Simulation summary

Formula, Space group, System, Functional, Remark, Result, observed
CsSmMnSe3, Cmcm, -, r2SCAN+rVV10, without scattering by spins, "BTE-calculated LTC along the a axis at 300 K using r2SCAN 2.26 W/m-K; lattice contribution to the thermal conductivity along b at 300 K (Boltzmann transport, r2SCAN meta-GGA) 0.66 W/m-K; c-axis lattice thermal conductivity at 300 K from the Boltzmann transport equation with r2SCAN 1.31 W/m-K; direction-averaged phonon thermal conductivity of the isotopically pure crystal at 300 K from the Boltzmann transport equation with r2SCAN 1.44 W/m-K; lattice contribution to the thermal conductivity at 300 K, maximized over direction (Boltzmann equation, r2SCAN functional) 2.26 W/m-K", -
defect chalcopyrite CdGa2Se4, I-4, -, HSE06, -, theoretical band gap E_g 2.40 eV, "band gap 2.47 eV (powder, 295 K, diffuse reflectance)"
chalcopyrite CuBSe2, -, -, HSE06, -, theoretical min. direct gap 2.39 eV; theoretical E_g^SOC 2.35 eV, -
α-Al2O3, R-3c, -, HSE06, -, atomic volume 8.5 Å^3/atom, volume 8.50 Å³/atom (diffraction)
CdVO3Cl, Pnma, -, Boltzmann equation in r2SCAN, -, "relative coherence contribution to the lattice thermal conductivity at 300 K (r2SCAN) 20.09 %; ratio of maximum to minimum directional lattice thermal conductivity at 300 K from the Boltzmann transport equation with the r2SCAN functional 4.29; lattice thermal conductivity along the least conductive direction at 300 K (BTE, r2SCAN) 0.81 W/m-K; mean phonon Γ/ω (r2SCAN, 300 K) 4.6 %; average lattice thermal conductivity at 300 K from the Boltzmann transport equation with r2SCAN 1.89 W/m-K", -
La2Zr2O5S2, I4/mmm, wavelength: 589, HSE06 with independent particles, -, linear absorption coefficient at a wavelength of 589 nm from HSE06 hybrid-functional bands 0 per μm; ε_∞ (HSE06-IPA) 4.58; V_d (HSE06 bands) 25.7, -
V5Ga2C3, R-3m, -, "r2SCAN, from the Fermi surface", -, average plasma frequency 3.50 eV, -
tetragonal Cu2CdGeSe4, -, -, HSE06, -, atomic volume 23.4 Å^3/atom, -
Sr2SeS, R-3m, -, "derived from AMSET without the carriers' screening of phonons (r2SCAN's bands fitted to HSE06's, with spin-orbit coupling), and from the phonons' Boltzmann equation (r2SCAN+rVV10)", -, p-type zT_max at 900 K with κ_lat extrapolated from 300 K 0.125, -
AgHg2AlSe4, I-4, "wavelength: 940, thickness: 600, diameter: 5, bias: 1.2, gap: HSE06, bands: hse06", "HSE06, with r2SCAN's spin-orbit correction", -, theoretical band gap energy E_g of the photodiode material 0.83 eV, -
CrP2Se6, R3, -, r2SCAN, -, magnetic moment per atom 0.22 Bohr magnetons per atom, -
NiAlO3, P-1, -, r2SCAN, -, ρ 5.03 g/cm³; decomposition energy (negative if stable) 76 meV atom⁻¹; crystal binding energy relative to isolated atoms 5.47 eV per atom, -
1T-TiSe2, -, -, anisotropic Eliashberg theory in PBEsol, -, anisotropic Eliashberg T_c 2.0 K, -
AcMgPb, I4/mmm, -, PBEsol, -, ρ 8.12 g/cm³; decomposition energy (negative if stable) -24 meV atom⁻¹; D(E_F) 0.64 per eV per atom, -
Rb2Sb3Te6(0 0 1) surface, C2/m, -, r2SCAN+rVV10, -, work function φ 1.73 eV, -
Mg2OS, Pmmn, -, "MPB, on r2SCAN with the gap of HSE06", -, minimum wavelength for anomalous GVD in a waveguide 646 nm, -